Formula  Symmetry  Case  Theory  Remark  Result  experiment
SrPb  Cmcm  -  WC  -  density of states within about 0.2 eV of the Fermi level 0.438 states/eV per atom; mean Fermi velocity 4.506 10⁵ m/s  -
B2 MgSc  -  ε = +1.6% along [110], all other strain components zero  PBEsol  -  density of states within about 0.2 eV of the Fermi level 1.239 states/eV per atom; mean Fermi velocity 3.163 10⁵ m/s; energy relative to the unstrained cell 1.725 meV/atom; uniaxial stress, positive in tension 1.696 GPa  -
ordered Sn$_{0.25}$Ge$_{0.75}$  P6$_3$mc  [0001] axis strained uniaxially by +1.5%  r2SCAN  -  density of states within about 0.2 eV of the Fermi level 0.038 states/eV per atom; energy relative to the unstrained cell 2.158 meV/atom; uniaxial stress, positive in tension 1.924 GPa  -
TiTaNbMo$_3$  Cmm2  -  LDA  -  density of states within about 0.2 eV of the Fermi level 0.894 states/eV per atom  -
EuLi$_2$Ag$_3$  Cmmm  -  LDA (VWN)  doubtful  density of states within about 0.2 eV of the Fermi level 0.816 states/eV per atom; spin polarisation near the Fermi level 50.86 %  -
HfTiB4  P6/mmm  -  PBEsol  -  density of states within about 0.2 eV of the Fermi level 0.125 states/eV per atom  -
CoCuIn$_2$  P4/mmm  -  PBEsol  not the ground state  density of states within about 0.2 eV of the Fermi level 0.399 states/eV per atom; mean Fermi velocity 5.931 10⁵ m/s; spin polarisation near the Fermi level -15.85 %; largest spin moment on one atom 0.685 μB; Drude plasma energy (mean over directions) 5.480 eV; Drude plasma energy (in the basal plane) 5.537 eV  -
bcc Li  -  -  r2SCAN  -  density of states within about 0.2 eV of the Fermi level 0.438 states/eV per atom; mean Fermi velocity 9.168 10⁵ m/s; Drude plasma energy (mean over directions) 7.029 eV; resistivity times mean free path, ρλ (mean over directions) 9.386 10⁻¹⁶ Ω m²  plasma energy = 6.4 eV (Drude fit to optical data)
Sr$_2$ZrNbO$_6$  P4/mmm  initialized in the P4/mmm phase  PBE  -  density of states within about 0.2 eV of the Fermi level 0.257 states/eV per atom  -
MnFeCoNi$_5$  Pmm2  -  BLYP  -  density of states within about 0.2 eV of the Fermi level 0.777 states/eV per atom; spin polarisation near the Fermi level -14.75 %; largest spin moment on one atom 3.101 μB  -
Ge$_4$C  Imma  -  GFN1-xTB (tight binding)  -  density of states within about 0.2 eV of the Fermi level 0.266 states/eV per atom  -
ZnBC  P-6m2  -  rev-vdW-DF2  -  density of states within about 0.2 eV of the Fermi level 0.224 states/eV per atom; mean Fermi velocity 10.84 10⁵ m/s  -